## calcium iron arsenide in I4/mmm
r²SCAN results
plasma frequency: 1.33 eV
rms Fermi velocity: 3.40 ×10⁵ m/s
resistivity times mean free path: 98.2 ×10⁻¹⁶ Ω m²
lowest plasma frequency: 1.30 eV
highest plasma frequency: 1.38 eV
resistivity times mean free path along best axis: 94.4 ×10⁻¹⁶ Ω m²
experiment: plasma energy 1.86 eV (single crystal, in the basal plane, 300 K, ab-plane reflectance)